| crystal | space group | case | experiment | method | remark | result |
|---|---|---|---|---|---|---|
| B3 beryllium telluride | - | -2.25% uniaxial deformation along [110], cell otherwise fixed | - | PBEsol+D3(BJ)+SOC | - | ΔE vs. the undeformed cell 4.538 meV/atom; σ (uniaxial, tension positive) -3.061 GPa |
| CaMg₂Sb₂ (calcium magnesium antimonide) | C2/m, no. 12 | - | CaMg2Sb2 (Al2CaSi2 type, P-3m1): density = 3.95 g/cm³ (direct density measurement) | PBEsol | - | unit-cell parameter a 8.034 Å; lattice parameter b 4.648 Å; unit cell dimension c 7.462 Å; calculated density 3.960 g/cm3; average nearest-neighbour interatomic distance 2.919 Å; mean Mg–neighbor distance (4 nearest neighbors) 2.860 Å |
| Si₃GeSn₂ | Imm2, no. 44 | - | - | HSE06 | - | average volume per atom 25.1 A^3/atom |
| intermetallic YNiAuZn | R3m, no. 160 | under biaxial strain of +1.5% in the (0001) plane | - | r²SCAN+SOC | - | average volume per atom 18.5 A^3/atom |
| BaCaSbBr | R-3m | - | - | r2SCAN | without LO-TO splitting | highest-frequency Γ mode without LO–TO splitting 183 cm^-1 |
| intermetallic Mg₃Ti₃In₂ | Amm2, no. 38 | - | - | r2SCAN | doubtful: it includes the strain energy of another functional's geometry | ΔH_f -0.08 eV per atom |
| ZnSiN2 | I-42d | at 15 GPa | ZnSiN2 (Pna21): refractive index = 2.205 (film, at 676.4 nm, along c, TE max guided mode, assumed to be n_z) | PBEsol | - | wavenumber of the lowest-lying optical phonon at the Brillouin zone centre (negative if imaginary) 181.4 cm^-1; mean electronic dielectric constant ε_∞ 5.127; polarization-averaged long-wavelength refractive index 2.264; Δn (n_e − n_o) -0.031 |
| RbCsO₂Cl | Cm, no. 8 | - | - | PBEsol | - | ΔH_f -1.27 eV per atom |
| BaCaGeBi | Pmmm, no. 47 | in the unit cell of BaCaSnBi | - | PET-OMAD-S (machine-learned potential) | - | wavenumber of the lowest-lying optical phonon at the Brillouin zone centre (negative if imaginary) 48.28 cm^-1 |
| In2GeTe | I-42d | -0.8% biaxial strain in the (001) plane | - | r2SCAN | - | unit-cell parameter a 6.343 Å; unit cell dimension c 12.92 Å; calculated density 5.491 g/cm3; average nearest-neighbour interatomic distance 2.693 Å; min. In–1NN distance 2.612 Å; distance from In to its farthest first-shell neighbor 2.935 Å |
| Pt₂TiS₂Se₄ | P3m1, no. 156 | - | - | r²SCAN+D3(BJ) | - | average volume per atom 20.7 A^3/atom |
| Zn₃HgMgS₃Te₂ | Cm, no. 8 | - | - | PBEsol | - | speed of sound (shear waves, polycrystal) 2.008 km/s; Debye temperature derived from elastic moduli 231.7 K |
| Ru3CdSiGe | I4/mmm | - | - | r2SCAN | - | mean density of states in a window of roughly ±0.4 eV centred on E_F 0.607 states/eV per atom; Voigt–Reuss–Hill shear modulus 76.55 GPa; VRH Young's modulus 203.8 GPa; elastic stiffness c11 332.6 GPa; elastic stiffness c12 169.0 GPa; elastic stiffness c13 135.8 GPa |
| In₄AlAs₅ (indium aluminum arsenide) | I-4, no. 82 | - | - | PBEsol | - | bulk modulus B 58 GPa |
| intermetallic TiMoNiAu | P4mm, no. 99 | - | - | optB88-vdW | - | mean density of states in a window of roughly ±0.2 eV centred on E_F 1.292 states/eV per atom; ⟨v_F⟩ 1.782 10⁵ m/s |
| SrEuPt₂Ge₆ (strontium europium platinum germanide) | Amm2, no. 38 | - | - | PET-OMat-S (machine-learned potential) | without LO-TO splitting | highest-frequency Γ mode without LO–TO splitting 240 cm^-1 |
| calcium arsenide | P-3m1, no. 164 | - | - | HSE06 | - | calculated smallest direct gap 1.856 eV |
| Zr₃TiNb₂N₆ (zirconium titanium niobium nitride) | C2/m, no. 12 | - | - | SevenNet-0 (machine-learned potential) | - | average volume per atom 11.5 A^3/atom |
| In2AlGa3P4Sb2 | Cm | - | - | PET-OMat-S (machine-learned potential) | - | bulk modulus B 55 GPa |
| CuCdSn₂Sb₄ (copper cadmium tin antimonide) | I-4, no. 82 | - | - | r2SCAN | - | mean density of states in a window of roughly ±0.2 eV centred on E_F 0.388 states/eV per atom |
| Sc₂AgSi₂ (scandium silver silicide) | P4/mbm, no. 127 | - | - | r2SCAN | - | ΔH_f -0.68 eV per atom |
| MgBeZn₂Se₄ (magnesium beryllium zinc selenide) | P3m1, no. 156 | - | - | PBEsol | - | bulk modulus B 62 GPa |
| RbMgN3O6 | R3 | on the lattice of CsMgN3O6 | - | PBEsol | - | wavenumber of the lowest-lying optical phonon at the Brillouin zone centre (negative if imaginary) 62.64 cm^-1; mean electronic dielectric constant ε_∞ 2.726; polarization-averaged long-wavelength refractive index 1.651; Δn (n_e − n_o) -0.024 |
| AlTaO4 | P2/c | - | AlTaO4 (C2/m): volume = 11.73 Å³/atom (diffraction) | MS0 | - | average volume per atom 10.1 A^3/atom |
| intermetallic HfZn | Pm-3m, no. 221 | - | - | r2SCAN | - | mean density of states in a window of roughly ±0.4 eV centred on E_F 0.386 states/eV per atom; highest Gamma-point phonon wavenumber of the calculated cell 217.6 cm^-1 |
| Zn₂MgSTe₂ | Imm2, no. 44 | - | - | HISS | - | calculated energy band gap 2.42 eV |
| c-boron arsenide | - | under uniaxial strain of -0.8% in the [110] direction | unstrained BAs (F-43m): volume = 13.63 Å³/atom (diffraction) | HSE06 | - | average volume per atom 13.5 A^3/atom |
| Mg3ZnO4 | P4/mmm | - | - | HSE06 | - | calculated energy band gap 4.50 eV |
| Au3ZnAl2 | P4/mmm | on the lattice of Ni3ZnAl2 | - | r2SCAN | doubtful | resistivity ρ at 300 K 5.9 μΩ·cm |
| intermetallic NbIrZn | P-6m2, no. 187 | - | - | revTPSS | - | mean density of states in a window of roughly ±0.2 eV centred on E_F 0.656 states/eV per atom; ⟨v_F⟩ 4.620 10⁵ m/s |
| Au₄S₄IBr₃ | P1, no. 1 | - | - | rVV10 | - | Voigt–Reuss–Hill shear modulus 12.69 GPa; VRH Young's modulus 32.89 GPa; highest Gamma-point phonon wavenumber of the calculated cell 385.2 cm^-1; alloy formation enthalpy from the P-1 parent compounds AuSBr and AuSI 0.248 meV/atom; Voigt-Reuss-Hill Poisson ratio ν_VRH 0.296; longitudinal sound velocity v_l (polycrystalline) 2.561 km/s |
| LaNiIn3 | I-4m2 | - | - | LDA | - | mean density of states in a window of roughly ±0.2 eV centred on E_F 0.596 states/eV per atom |